Simulation summary

Formula, Space group, System, Functional, Remark, Result, experiment
BaSrMgWO₆, F4̄3m, at 7.5 GPa, DD-r²SCANH, -, calculated Eg^dir 5.168 eV, -
Hf₆Ga₂C, P4/mmm, on the lattice of Ti6Ga2C, HSE, -, N(E) within ~0.2 eV of EF 0.480 states/eV per atom, -
In₃PAs₂, I4/mmm, -, MACE-MPA-0 (machine-learned potential), -, mean atomic volume 22.6 A^3/atom, -
Zn₃In, I4/mmm, -, MACE-MPA-0 (machine-learned potential), -, mean atomic volume 18.1 A^3/atom, -
Pt₃Ni₂Au, P4/mmm, at 7.5 GPa, AM05, -, mean atomic volume 13.4 A^3/atom, -
CoPt2Ni, P4/mmm, -, HSE, doubtful, mean atomic volume 13.7 A^3/atom, -
NiWP₂, P6₃/mmc, -, r²SCAN, -, electrical resistivity at 300 K 22.6 μΩ·cm, -
half-Heusler TiIrSb, F-43m, +1.2% uniaxial strain along [110], AM05, -, mean atomic volume 19.0 A^3/atom, -
Hf₂GaC, R3̄m, -, r²SCAN, -, "N(E) within ~0.2 eV of EF 0.251 states/eV per atom; average electron speed at the Fermi level 6.736 10⁵ m/s; intraband plasma frequency ωp (isotropic average) 4.595 eV; basal-plane Drude plasma energy ħω_p 5.251 eV; ħω_p,c 2.860 eV; orientation-averaged ρλ product 16.87 10⁻¹⁶ Ω m²", -
TiNbVW, F4̄3m, -, optB88-vdW, without LO-TO splitting, highest-frequency Γ mode without LO–TO splitting 246 cm-1, -
Ag₂HgBr₂I₂, P1, -0.75% biaxial strain in the (010) plane, r²SCAN, -, mean atomic volume 35.0 A^3/atom, -
halite (NaCl), -, +1.6% biaxial strain in the (110) plane, GGA-PBEsol, -, mean atomic volume 22.5 A^3/atom, unstrained NaCl (Fm-3m): volume = 22.19 Å³/atom (diffraction)
Na₂CdSiSeTe₃, Cm, -, r²SCAN, -, average of the 4 shortest interatomic distances from the Na site 3.106 Å, -
LaCo₂Ag, P4/mmm, -, GGA-PBEsol, without LO-TO splitting, highest-frequency Γ mode without LO–TO splitting 195 cm-1, -
β-Y₂Si₂O₇, C2/m, +1.5% biaxial strain in the (100) plane, r²SCAN, -, static εr 8.7, -
ordered Ga₀.₈Al₀.₂P₀.₄Sb₀.₆, R3m, on the lattice of Ga4AlP2As3, HSE, -, calculated band gap 0.49 eV, -